* MnS (Pbcm): r2SCAN magnetic moment 0.00 μB/atom
* cubic double perovskite Cs2NaBiI6: PBE magnetic moment 0.00 μB/atom
* orthorhombic Sr2MnGaO5 (Pmn2_1): r2SCAN largest atomic moment 3.08 μB, magnetisation 0.00 T, lead of parallel spins over the best other order -3 meV per magnetic atom [lab value: Sr2MnGaO5 (Ima2): ordered moment = 3.16 μB (for Mn, neutron powder diffraction)]
* orthorhombic FrLiMgI4 (I222): the RPA on the volume (on PBEsol's orbitals) volume by the RPA 45.16 Å³ per atom
* Hg2Ni3F15 (P1): r²SCAN+U largest atomic moment 2.11 μB, magnetisation 0.14 T
* cubic potassium thioarsenite (P2_13): r²SCAN+rVV10 formation energy -1.13 eV/atom
* hexagonal LiMn3Co3P4 (P-6m2): r2SCAN largest atomic moment 2.91 μB, magnetisation 0.00 T, size of the spin polarisation at Fermi level 0.0 %, lead of parallel spins over the best other order -63.8 meV per magnetic atom
* gamma-lithium thiophosphate: PBE formation energy -0.95 eV/atom
* cubic LiRhGa2 (Fm-3m): r2SCAN formation energy -0.58 eV/atom
* triclinic HgPt2I6 (P-1), NM calculation: r²SCAN+rVV10 formation energy -0.16 eV/atom
* (C4H4N2)(I2) (P-1): r²SCAN+rVV10 computed least direct gap 2.39 eV
* orthorhombic chromium dihydride (Pnma): PBEsol magnetic moment 0.00 μB/atom
* trigonal TmCrTeO6 (P-31c): r²SCAN+U volume 11.9 Å³/atom
* tetragonal Li5LuS4 (P-42m): r2SCAN density 2.94 g/cm³, energy above competing phases 125 meV/atom, cohesive energy 4.02 eV/atom
* rhombohedral LuNpN2 (R-3m): r2SCAN formation energy -1.78 eV/atom
* monoclinic CuMnF4 (P2_1), double counting: following, kelvin: 600: PBEsol+DMFT at 600 K, paramagnetic paramagnet's gap by DMFT 6.6 eV, paramagnet's largest lasting local moment along one axis by DMFT 4.9 μB, largest instantaneous local moment along one axis by DMFT 4.92 μB
* NaCrPO4 (C2/c), bands: r2scan: r2SCAN width W of the frontier d bands 2.15 eV, strongest hopping in the frontier d bands 0.178 eV, spread of the frontier d orbitals' levels 1.21 eV
* tetragonal Cr3PtN (P-4m2), double counting: fixed, kelvin: 600: PBEsol+DMFT at 600 K with a fixed double counting magnetic ions' share of the states at the poorer edge of the gap by DMFT, taken as 0 if there is no gap or a wide band sets it 0.0 %
* cubic barium fluoride (Fm-3m): r2SCAN magnetic moment 0.00 μB/atom
* Fe2VO4 (P2/m): r2SCAN volume 10.2 Å³/atom
* CrB-type calcium monosilicide (Cmcm): r²SCAN+rVV10 magnetic moment 0.00 μB/atom
* tetragonal Mn2WO6 (P4_2/mnm): r²SCAN+rVV10 volume 10.5 Å³/atom
* cubic thallium tantalum selenide (P-43m): r2SCAN computed band gap 3.42 eV
* tetragonal ZnBe3Se4 (I-42m): r²SCANh computed least direct gap 3.67 eV, density 4.60 g/cm³, energy above competing phases 16 meV/atom
* monoclinic BiCuHgOSe2 (P2_1/m): r²SCAN+rVV10 volume 20.1 Å³/atom
* manganese aluminate spinel, u: 6.6, double counting: following, kelvin: 600: PBEsol+DMFT at 600 K with U = 6.6 eV, paramagnetic paramagnet's gap by DMFT 4.9 eV, paramagnet's largest lasting local moment along one axis by DMFT 4.8 μB, largest instantaneous local moment along one axis by DMFT 4.84 μB
* triclinic Tl3AuTeO5 (P-1): r2SCAN formation energy -0.82 eV/atom
* K4CaSb2 (R-3m): PBE formation energy -0.41 eV/atom
* BeB2C2 (Cc): AFQMC on cohesion (with the RPA's size correction) cohesive energy by AFQMC 6.24 eV per atom, share of the cohesive energy that comes from correlation 25 %
* BaGeF6 (P42/mcm): r2SCAN magnetic moment 0.00 μB/atom
* hexagonal PbTaO4 (P6_3/mmc): r²SCAN+rVV10 magnetic moment 0.00 μB/atom
* inverse Heusler Mn2RhGa (F-43m): r2SCAN magnetic moment 0.17 μB/atom